{"formula": "ordered In0.6Al0.4As0.2Sb0.8", "sg": "R3m", "xc": "GGA-PBE", "E_form [eV/atom]": -0.2}
{"formula": "FeCoPt2", "sg": "I-4m2", "xc": "AM05", "density of states N(E) averaged over approximately EF ± 0.2 eV [states/eV per atom]": 0.943, "avg. Fermi velocity vF [10⁵ m/s]": 2.779, "spin polarization near EF [%]": -56.65, "largest atomic spin magnetic moment [μB]": 2.932}
{"formula": "GaAlBP3", "sg": "P3m1", "xc": "GGA-PBE", "directionally averaged hole effective mass (harmonic mean) [m_e]": 0.346}
{"formula": "NiAs-type MnSe", "sg": "P6_3/mmc", "case": "under biaxial strain of -1% in the (0001) plane", "xc": "GGA-PBE", "volume per atom [Å³ per atom]": 19, "experimental value": "unstrained MnSe (P63mc): volume 24.70 Å³/atom (diffraction)"}
{"formula": "RuBC", "sg": "P-6m2", "xc": "GGA-PBE", "remark": "not the ground state", "volume per atom [Å³ per atom]": 9}
{"formula": "ordered In0.5Al0.5N", "sg": "Cm", "case": "58% unlike-species pairs, Cm ordering", "xc": "PBE+D3", "remark": "doubtful: it includes the strain energy of another functional's geometry", "E − E(P3m1 ordering) [meV atom⁻¹]": -45.19}
{"formula": "ordered PbSe0.2Te0.8", "sg": "I4/mmm", "xc": "r²SCAN", "volume per atom [Å³ per atom]": 34}
{"formula": "Fe2PtPd", "sg": "Pmmm", "xc": "GGA-PBEsol", "density of states N(E) averaged over approximately EF ± 0.2 eV [states/eV per atom]": 0.645, "avg. Fermi velocity vF [10⁵ m/s]": 4.468, "spin polarization near EF [%]": -44.76, "largest atomic spin magnetic moment [μB]": 2.843}